1. B3 zinc(II) oxide, under uniaxial strain of +2.4% in the [110] direction: LDA volume per atom 12 A^3/atom [expt.: unstrained ZnO (P63mc): volume = 11.90 Å³/atom (293 K, diffraction)]
2. zinc blende gallium(III) phosphide (F-43m, no. 216), (001) biaxial strain, ε = -0.8%: AM05 volume per atom 20 A^3/atom [expt.: unstrained GaP (F-43m): volume = 20.24 Å³/atom (diffraction)]